DFT results

Task: estimate the DFT-PBEsol result for luzonite AlGa3As4 (space group P-43m).
Answer: calculated electronic band gap 0.75 eV
As measured, Ga0.75Al0.25As (alloy, F-43m) has a band gap of 1.81 eV (film, 300 K, direct, reflectivity).

Q: What does DFT (r2SCAN) give for Ta2NbWCo8 (space group P3m1)?
A: The unit-cell parameter a is 4.763 Å and the lattice parameter c is 7.792 Å.

Q: What does rVV10 give for an atomically thin sheet of uranyl metaborate (space group C2) (1 layer)?
A: The cleaving energy is 0.41 J m-2.

Q: What does DFT (LDA) give for the neutral Mgᵢ defect in Zn₄Mg₈Sr (space group C2/m) (26-atom cell, from the pure elements) (remark: doubtful: it includes the strain energy of another functional's geometry)?
A: The formation energy is 0.74 eV.

Q: What does optPBE-vdW give for ordered SrCaSi₀.₅Ge₀.₅ (space group Imma)?
A: The aggregate compressional wave velocity VP is 4.340 km s⁻¹, the vt (polycrystal) is 2.501 km s⁻¹ and the ΘD (elastic) is 261.8 K.

Q: What does optPBE-vdW give for the (110) surface plane of ZnLiNaSe₂ (space group C2/m) (15.2 Å film)?
A: The calculated electronic band gap is 1.76 eV.

Q: What does DFT (LDA) give for the neutral V_Ca defect in AlGa₄Zn₃Ca₂ (space group P4̄m2) (40-atom cell, from the pure elements) (remark: doubtful: it includes the strain energy of another functional's geometry)?
A: The formation energy is 3.10 eV.

Q: What does r2SCAN+SOC give for the (001) surface of WPt8 (space group I4/mmm) (5.8 Å film)?
A: The vacuum work function is 5.41 eV.

Task: estimate the HISS result for the neutral V_C defect (next to 3 Si and 1 Sn) in ordered Sn₀.₅Si₃Ge₂.₅C (space group P1) (28-atom cell).
Answer: density of states within about 0.4 eV of the Fermi energy 0.137 states/eV per atom

Task: estimate the HSE12s result for Sr₄SbTe₃ (space group Pm3̄m).
Answer: density of states within about 0.4 eV of the Fermi energy 0.506 states/eV per atom

Task: estimate the HSE12 result for the Pt_Ag defect in In₄AgAu (space group P4/mmm) (1 in 4).
Answer: density of states within about 0.4 eV of the Fermi energy 0.282 states/eV per atom

Q: What does DFT (r2SCAN) give for YMg₄Sr₃ (space group P4/mmm)?
A: The density of states within about 0.4 eV of the Fermi energy is 0.850 states/eV per atom.

Task: estimate the DFT (r2SCAN) result for CsAuClF2 (space group C2/m) (remark: doubtful).
Answer: mh* (harmonic average over directions) 4.270 m₀

Task: estimate the DFT-PBEsol result for the Mn_Co defect in Al₅Co (space group I4/mcm) (1 in 4).
Answer: substitutional energy 1.07 eV

Task: estimate the DFT-PBEsol result for the Cd_Si defect (10-fold site) in pentatantalum trisilicide (space group Fmmm) (1 in 12).
Answer: density of states within about 0.4 eV of the Fermi energy 0.326 states/eV per atom

Q: What does hybrid DFT (HSE06) give for the neutral Co_Ni defect in Co₂NiTe₄ (space group I4₁/amd) (28-atom cell, from the pure elements) (remark: doubtful: it includes the strain energy of another functional's geometry)?
A: The formation energy is 1.55 eV.

Q: What does hybrid DFT (HSE06) give for a (100) film of TiPt5 (about 10 Å thick, with Cu for the outermost Pt)?
A: The density of states within about 0.2 eV of the Fermi energy is 0.428 states/eV per atom.

Q: What does DFT-PBEsol give for the neutral Oᵢ defect in TiCa₆O₈ (space group Fm3̄m) (30-atom cell, from the pure elements)?
A: The formation energy is 0.57 eV.

Task: estimate the DFT (r2SCAN) result for the (110) surface plane of Ti₃NSe (space group Cmcm) (6.1 Å film).
Answer: density of states within about 0.2 eV of the Fermi energy 0.561 states/eV per atom

Q: What does DFT (LDA) give for antiferrodistortive strontium titanium trioxide?
A: The calculated widest band gap in the vicinity of the Fermi level is 1.818 eV and the calculated E_LUMO − E_HOMO is 1.818 eV.
In the lab, it shows a band gap of 3.22 eV (perovskite, single crystal, 8 K, photoluminescence).

Q: What does r2SCAN+D3(BJ)-ATM give for VMgN₂ (space group R3̄m)?
A: The total magnetic moment per atom is 0.24 μB/atom.

Q: What does DFT (r2SCAN) give for the (100) surface of Ba2Sc2Sb2P (space group I4/mmm) (12.3 Å film)?
A: The mean NN distance is 2.832 Å, the separation of the film's two opposite outermost atomic planes is 10.41 Å and the shortest interatomic distance is 2.447 Å.

Task: estimate the DFT (r2SCAN) result for the (112̄0) surface plane of VScB₄ (space group P6/mmm) (9.1 Å film).
Answer: vacuum work function 4.57 eV

Q: What does HSEsol give for the (112̄0) surface plane of V₄N₂PAs (space group P6̄m2) (7.5 Å film)?
A: The vacuum work function is 4.78 eV.